Simulation summary

1. Fe2CoPd in P4/mmm, No. 123: PBEsol energy of formation 0.05 eV per atom
2. InGa2N3 in P3m1, No. 156: PET-MAD-S 1.6 (machine-learned potential) bulk modulus 167 GPa
3. LiBiV4O12 in P-1, No. 2, under 5 GPa: r²SCAN longest distance from Li to its first shell of neighbours 2.184 Å, change in volume -5.070 %
4. CoNiAu2Sn4 in C2/m, No. 12, biaxially strained by -1.5% in the (001) plane: SevenNet-l3i5 (machine-learned potential) volume 20.0 Å³ per atom
5. ScGa2AlN4 in P-42m: PBEsol elastic constant C13 145.0 GPa, elastic constant C33 228.9 GPa, elastic constant C44 105.1 GPa
6. Ta3Mg in Pm-3n, No. 223: PBEsol calculated band gap 0.00 eV
7. ZnAl2O4 spinel in Fd-3m, -2.4% biaxial strain in the (001) plane: r²SCAN (remark: doubtful) hole mass (harmonic mean over directions) 1.009 m_e
8. TiSTe, freestanding sheet, isotropic in-plane strain of +2%: SevenNet-l3i5 (machine-learned potential) energy relative to the unstrained cell 4.706 meV/atom, mean in-plane stress, positive in tension 0.974 N/m
9. HfTa2O6 in P-3m1, No. 164: optB86b-vdW calculated band gap 0.00 eV
10. Co2Ag3Cu11 in P3m1, No. 156: PW91 calculated band gap 0.00 eV
11. Al4NPAs2 in I-4, No. 82: MACE-MPA-0+D3(BJ) (machine-learned potential) (remark: without LO-TO splitting) top optical phonon 558 cm⁻¹
12. Si2GeO6 in C222, No. 21, biaxially strained by +2% in the (001) plane: LDA calculated smallest direct gap 4.637 eV
13. TaMoS2Se2 in P3m1, No. 156: LDA energy of formation -0.99 eV per atom
14. PbSi4Ge5 in R3m: MACE-MPA-0 (machine-learned potential) shear modulus (Hill average) 30.91 GPa, Young's modulus (Hill average) 80.57 GPa, elastic constant C11 115.3 GPa, elastic constant C12 44.54 GPa, elastic constant C13 42.85 GPa, elastic constant C33 124.3 GPa
15. rock salt CrN: PBEsol (remark: not the ground state) density of states within about 0.2 eV of the Fermi level 1.162 states/eV per atom, mean Fermi velocity 2.500 10⁵ m/s, spin polarisation near the Fermi level 55.75 %, shear modulus (Hill average) 97.51 GPa, Young's modulus (Hill average) 251.8 GPa, elastic constant C11 432.3 GPa [measured: Young's modulus = 400 GPa (B1-NaCl); CrN (Fm-3m): C11 = 540 GPa (film, X-ray diffraction strain analysis of a polycrystalline coating)]
16. Co2Ni3Cu3 in P4mm: EAM (force field) bulk modulus 149 GPa